First-principles data

formula & space group & system & functional & result & lab value \\
\hline
In & I4/mmm & -1.2% uniaxial strain along [100] & PBE+D3 & volume per atom 26.5 Å3/atom & unstrained In (I4/mmm): volume = 25.49 Å³/atom (diffraction) \\
gamma-molybdenum monocarbide & - & at 5 GPa & PET-OMAD-S (machine-learned potential) & volume per atom 10.0 Å3/atom & - \\
InAl3Sb4 & R3m & - & LDA & hole eff. mass (directional harmonic avg.) 0.142 mₑ & - \\
AlBP2 & R3m & +0.8% uniaxial strain along [0001] & PBEsol & average transverse strain -0.166 % & - \\